| Crystal | Symmetry | System | Theory | Remark | Result | experiment |
|---|---|---|---|---|---|---|
| NbNO2F6 | C2/m | - | mBJ | - | calculated smallest direct gap 4.725 eV | - |
| N-Nb₂O₅ | - | +2% biaxial strain in (001), no Poisson relaxation | DFT-r2SCAN | - | calculated smallest direct gap 2.464 eV | unstrained Nb2O5 (orthorhombic, Pbam): band gap = 3.5 eV |
| 1T-ZrSe2 | P-3m1 | at 0.5 GPa | r²SCAN+rVV10 | - | calculated smallest direct gap 1.286 eV | ZrSe2 (P-3m1) at ambient pressure: smallest direct gap = 1.61 eV |
| beta-Al₂TiO₅ | - | [001] axis strained uniaxially by -1% | DFT-r2SCAN | - | calculated smallest direct gap 3.678 eV | - |
| SrZrO3 | Cmcm | at 7.5 GPa | DFT-PBEsol | - | calculated smallest direct gap 3.687 eV | - |
| NaLaTi₂O₆ | P4/mmm, No. 123 | lattice fixed to that of NaLaZr₂O₆ | optB88-vdW | - | calculated smallest direct gap 1.810 eV | - |
| AlAs | - | -3% biaxial strain in (001), no Poisson relaxation | HSE06@PBE | - | calculated smallest direct gap 3.251 eV | unstrained AlAs (F-43m): smallest direct gap = 3.02 eV (300 K) |
| BaMg₂P₂O₈ | P3̄, No. 147 | - | HSE03 | - | calculated smallest direct gap 6.399 eV | - |
| Ca4MgTe4S | Immm | - | GLLB-SC | - | calculated smallest direct gap 3.328 eV | - |
| Cd₂Sn₂AsSb₃ | C2, No. 5 | -2.25% biaxial strain in (100), no Poisson relaxation | mBJ | - | calculated smallest direct gap 0.288 eV | - |
| Cs₂ZrI₃Cl₃ | Fmm2, No. 42 | - | evGW0@r²SCAN | - | calculated smallest direct gap 4.667 eV | - |
| YSc₃In₂N₆ | Amm2, No. 38 | - | DFT-HSE06 | - | calculated smallest direct gap 2.041 eV | - |
| LuScGe₂O₇ | C2, No. 5 | - | HSEsol | - | calculated smallest direct gap 5.759 eV; hole effective mass (harmonic mean over directions) 2.011 m_0 | - |
| Mg₂PbHg₄Se₇ | R3m, No. 160 | - | DFT (LDA) | doubtful: the gap is so narrow that the bands may be crossed or inverted | calculated smallest direct gap 0.117 eV | - |
| Mg₉Te₂SeC₉ | P6̄2m, No. 189 | - | DFT-r2SCAN | - | calculated smallest direct gap 0.340 eV | - |
| O3-NaScO₂ | R3̄m, No. 166 | +4.5% shear deformation between [0001] and [11̄00] | AM05 | - | calculated smallest direct gap 4.628 eV | - |
| ordered Sn₀.₁₂₅Si₀.₈₇₅ | I4̄2m, No. 121 | lattice fixed to that of GeSi₇ | DFT-PBEsol | - | calculated smallest direct gap 0.420 eV | - |
| Pb₃CdSe₂Te₂ | R3̄m, No. 166 | under biaxial strain of -0.75% in the (112̄0) plane | rSCAN | - | calculated smallest direct gap 1.033 eV | - |
| Mg₂ZnBN₃ | P6₃/mmc, No. 194 | -2.25% biaxial strain in (0001), no Poisson relaxation | GLLB-SC | - | calculated smallest direct gap 2.267 eV | - |
| PbZn₃S₃Te | R3m, No. 160 | - | DFT-HSE06 | - | calculated smallest direct gap 1.967 eV | - |
| Ga₂In₂As₃Sb | P3m1, No. 156 | - | MVS | - | calculated smallest direct gap 0.664 eV | - |
| ordered Sn₀.₂Si₀.₈ | Imm2, No. 44 | lattice fixed to that of GeSi₄ | vdW-DF-C09 | doubtful: the gap is so narrow that the bands may be crossed or inverted | calculated smallest direct gap 0.196 eV | - |
| HP1-SiS2 | P21/c | +2.4% shear strain between [010] and [100] | evGW0@r²SCAN | - | calculated smallest direct gap 5.403 eV | - |
| GeSc₂Te₄ | I4̄, No. 82 | - | M06-2X | - | calculated smallest direct gap 3.268 eV | - |
| Ca2HfTiO6 | I4/m | +2.4% uniaxial strain along [100], other dimensions held | GW (G0W0@r²SCAN) | - | calculated smallest direct gap 4.774 eV | - |
| In₂F₃ | C2/m, No. 12 | under biaxial strain of +0.75% in the (001) plane | DFT-r2SCAN | - | calculated smallest direct gap 2.240 eV | - |
| C4H6Cl10Sn4 | P-1 | - | DD-RSH-CAM | - | calculated smallest direct gap 5.702 eV | - |
| IF₅ | Cmc2₁, No. 36 | at a pressure of 4 GPa | MS1 | - | calculated smallest direct gap 4.872 eV | - |
| Sn₂BiNbO₆ | R3, No. 146 | - | LC-ωPBE | - | calculated smallest direct gap 7.982 eV | - |
| tetragonal WO₃ | P4/ncc, No. 130 | [100] axis strained uniaxially by +1.2% | optB88-vdW | - | calculated smallest direct gap 0.482 eV | unstrained WO3 (P21/c): smallest direct gap = 3.5 eV (direct optical gap, photoelectrochemical) |
| Ba₃ZnP₂O | P4/mmm, No. 123 | - | LDA (VWN) | - | calculated smallest direct gap 0.381 eV | - |
| CuHg₂ScSe₄ | Cm, No. 8 | - | DFT-HSE06 | - | calculated smallest direct gap 1.105 eV | - |